DFT results

* KH2PO3S (Cm), +3% biaxial strain in the (100) plane, other dimensions held: PBE theoretical smallest direct gap 4.595 eV
* ordered Ge1.5Si1.5N4 (Pm), (001) biaxial strain, ε = -0.8%: r2SCAN theoretical smallest direct gap 3.981 eV
* ordered GaTe0.25Se0.375S0.375 (P3m1): r2SCAN+rVV10 theoretical smallest direct gap 1.043 eV
* Ga7AlN8 (Cm), -1% uniaxial strain along [010]: LDA theoretical smallest direct gap 1.921 eV
* ordered Hf0.25Zr0.75O2 (P-42m), (110)-plane biaxial strain: -3%, cell clamped out of plane: HSE06 theoretical smallest direct gap 5.790 eV
* Li2 Na2 O1 S1 (R3m): PBE theoretical smallest direct gap 2.351 eV
* Tl3BiF6 (Fm-3m): LDA theoretical smallest direct gap 2.530 eV
* K1 Nb1 O3 (P4mm), +2.4% [100] uniaxial strain: HSE06 theoretical smallest direct gap 3.651 eV
* Mg5 O6 Zn1 (P2/m): HSE06@PBE theoretical smallest direct gap 5.434 eV
* Zn4GeSiO8 (I-4): HSE03 theoretical smallest direct gap 3.917 eV
* ordered In0.5Ga0.5AlO3 (Cm), (010) biaxial strain, ε = -0.75%: r2SCAN theoretical smallest direct gap 3.582 eV
* WO3 (P-421m), -2% biaxial strain in the (001) plane: PBE theoretical smallest direct gap 0.600 eV [expt.: unstrained WO3 (P21/c): smallest direct gap 3.5 eV (direct optical gap, photoelectrochemical)]
* F3 Y1 (Pnma), (001) biaxial strain, ε = +3%: HSE06@PBE theoretical smallest direct gap 9.980 eV
* zinc-blende AlP (F-43m): PBE0 theoretical smallest direct gap 4.831 eV [expt.: smallest direct gap 3.62 eV (experimental value from Madelung's handbook)]
* GaAlPBi (Pmm2), on the lattice of GaAlPSb: HSE06 theoretical smallest direct gap 0.515 eV
* Bi1 S1 Sb1 Te2 (Pm): HSE06@PBE (remark: doubtful: the step to a band edge, which was taken from another method's bands, may not hold here) theoretical smallest direct gap 0.557 eV